Computed values

TaSiTe (P4/nmm), Br substituting for Te, 1 in 8 | rVV10 | substitution energy -0.03 eV
(010)-oriented Ag₂GeS₃ surface (No. 14), 9.7 Å slab | DFT (LDA) | computed direct gap E_g,dir 1.463 eV [expt.: bulk Ag2GeS3 (Cmc21): smallest direct gap 2.13 eV (powder, UV-vis diffuse reflectance)]
Ba-Ir-Sn compound BaIr₂Sn₂ (No. 139), (101) surface plane, 12.5 Å slab | DFT-PBEsol | specific surface energy 1.08 J m-2
Nb₂Se (niobium selenide), two-dimensional crystal | vdW-DF-cx | computed ε(lowest unoccupied) − ε(highest occupied) 0.000 eV
Mg-Sc-Ni compound MgSc₅Ni₄ (No. 123), (110) surface plane, 6.7 Å slab | DFT (r2SCAN) | work function Φ 3.54 eV
BaCu₂O₂ (barium copper oxide) (No. 141) | DFT (r2SCAN) | volume 16.5 A^3/atom [expt.: volume 16.48 Å³/atom (diffraction)]
CaRhAl5 (P4/mmm) | DFT-PBEsol | electronic DOS in a window of about ±0.4 eV centered on the Fermi energy 0.352 states/eV per atom
Cd₅HgSe₄Te₂ (No. 8), neutral Se-on-Te antisite (next to 4 Cd), 36-atom simulation cell, with respect to the elemental phases | DFT-PBEsol | ΔE_f -0.43 eV
Pd-Ag compound Pd₃Ag₅ (No. 65), substitutional Au on the Ag site (site 2 of 3), on 1 of 20 sublattice sites | MS-PBEl | electronic DOS in a window of about ±0.4 eV centered on the Fermi energy 0.451 states/eV per atom
Y₂CI₂ (No. 166), neutral Y vacancy, 35-atom supercell | rVV10 (remark: doubtful: the moment doesn't fit the electron count, so bands are partly filled on this k-mesh) | total magnetization of the cell 2 Bohr magnetons | largest single-site spin moment (m_max) 0.398 Bohr magnetons
La-Ru-Zn compound La₆Ru₂Zn (No. 12) | r2SCAN+D3(BJ)-ATM | electronic DOS in a window of about ±0.4 eV centered on the Fermi energy 0.953 states/eV per atom
TaW₂SnS₈ (tantalum tungsten tin sulfide) (No. 156) | r2SCAN+rVV10 | a 3.307 angstrom | unit-cell parameter c 24.69 angstrom